Computed values

cubic antiperovskite Mg3SbN | HSE06 | calculated least direct gap: 1.56 eV | calculated band gap with spin-orbit coupling: 1.25 eV; vs measured: Mg3SbN (Pm-3m): smallest direct gap = 1.3 eV (film, 295 K, optical absorption onset)